Compound & Symmetry & Case & Theory & Result & expt. \\
\hline
Mn1 S4 Ti1 & C2/m, no. 12 & - & DFT-HSE06 & density of states within about 0.4 eV of the Fermi energy 0.068 states/eV per atom; spin polarization near E$_{F}$ 76.98 %; maximum local spin moment 3.356 μ_B & - \\
MgAg2GeS4 & I-4 & (100) surface, 14.1 Å film & DFT (LDA) & conduction band minimum below the vacuum level 5.14 eV & - \\
Cu2 Si1 & P4/nmm, no. 129 & - & DFT-PBEsol & density of states within about 0.4 eV of the Fermi energy 0.319 states/eV per atom & - \\
monoclinic ZnWO$_{4}$ & - & ruthenium on the zinc site, site fraction 1/4 & r2SCAN0 & computed E$_{gap}$ (HOMO-LUMO) 2.973 eV & - \\
Al3 In1 O4 & Amm2, no. 38 & - & SG4 & V/N 14.0 Å^3/atom & - \\
Li1 Rb2 S4 V1 & Fddd, no. 70 & titanium on the vanadium site, site fraction 1/4 & MACE-MPA-0+D3(BJ) (machine-learned potential) & ΔE$_{sub}$ -0.39 eV & - \\
2H-ScCuO$_{2}$ & P6$_{3}$/mmc, no. 194 & - & r2SCAN0 & computed maximum gap around the Fermi energy 4.597 eV; computed E$_{gap}$ (HOMO-LUMO) 4.597 eV & ScCuO2 (phase not stated): band gap 3.5 eV \\
F2 Pd1 & Pa$\bar{3}$, no. 205 & indium on the palladium site, site fraction 1/8 & DFT-r2SCAN & density of states within about 0.4 eV of the Fermi energy 0.630 states/eV per atom & - \\
Ag1 Rh1 Ti4 & P4/mmm, no. 123 & (110) facet, 4.2 Å thick & DFT-r2SCAN & computed bandgap 0.00 eV & - \\
Ca2 Ge1 P2 & Cmc2$_{1}$, no. 36 & (100) facet, 5.7 Å thick & DFT-r2SCAN & mean nearest-neighbour (NN) spacing 2.534 Å; distance between the top and bottom atomic planes of the slab 4.122 Å; closest atom–atom distance 2.177 Å & - \\
Nb2 Se1 & P4/nmm, no. 129 & - & rev-vdW-DF2 & V/N 18.9 Å^3/atom & Nb2 Se1 (C2/m): volume 18.51 Å³/atom (diffraction) \\
Ti5Ni3 & P4/mmm & - & r2SCAN+rVV10 & density of states within about 0.4 eV of the Fermi energy 0.982 states/eV per atom & - \\
Ge2 Ni3 Si2 Zr1 & Pm, no. 6 & neutral antisite nickel on the zirconium sublattice, 32-site supercell & DFT-PBEsol & average outward displacement of the defect's nearest neighbors -0.102 Å; largest host-atom relaxation distance 0.921 Å & - \\
Co6 Pd1 & I4/mmm, no. 139 & (100) facet, 3.8 Å thick & vdW-DF & work function Φ 4.10 eV & - \\
Cu3 Mo1 Te4 & P$\bar{4}$3m, no. 215 & - & DFT-PBEsol & density of states within about 0.4 eV of the Fermi energy 0.659 states/eV per atom & - \\
CaZn & Cmcm & - & DFT-PBEsol & density of states within about 0.4 eV of the Fermi energy 0.775 states/eV per atom & - \\
Ag1 Pt5 Zn6 & Cmmm, no. 65 & (010) facet, 18.0 Å thick & DFT-HSE06 & work function Φ 4.64 eV & - \\
F2 Nb1 S2 & P$\bar{1}$, no. 2 & - & HSE06+D3 & computed minimum direct band gap 2.886 eV & - \\
Rh1 Y1 Zn1 & - & (10$\bar{1}$0) thin film, around 12 Å in thickness, indices relative to the ordered structure's axes, outermost Rh exchanged for Pd & DFT-HSE06 & work function Φ 3.07 eV & - \\
Ni4 Re1 & I4/m, no. 87 & - & r2SCAN+rVV10 & density of states within about 0.4 eV of the Fermi energy 0.800 states/eV per atom & - \\
Ba2 O9 V5 & P4/mmm, no. 123 & phosphorus on the oxygen site (site 4 of 4), site fraction 1/18 & DFT-HSE06 & density of states within about 0.4 eV of the Fermi energy 0.157 states/eV per atom & - \\
Ba3 O6 Sb1 & R$\bar{3}$, no. 148 & tin on the antimony site, site fraction 1/4 & DFT-r2SCAN & lattice parameter a 6.400 Å; unit-cell parameter c 14.88 Å; average distance from the dopant site to its 6 nearest neighbors 2.062 Å; volumetric strain based on volume per atom 0.486 % & - \\
Au1 Ga5 Ti6 & Immm, no. 71 & (001) facet, 11.8 Å thick & DFT-r2SCAN & density of states within about 0.2 eV of the Fermi energy 0.828 states/eV per atom & - \\
B1 Co3 & Pnma, no. 62 & (100) facet, 7.6 Å thick & DFT-r2SCAN & mean nearest-neighbour (NN) spacing 2.001 Å; distance between the top and bottom atomic planes of the slab 6.977 Å; closest atom–atom distance 1.911 Å & - \\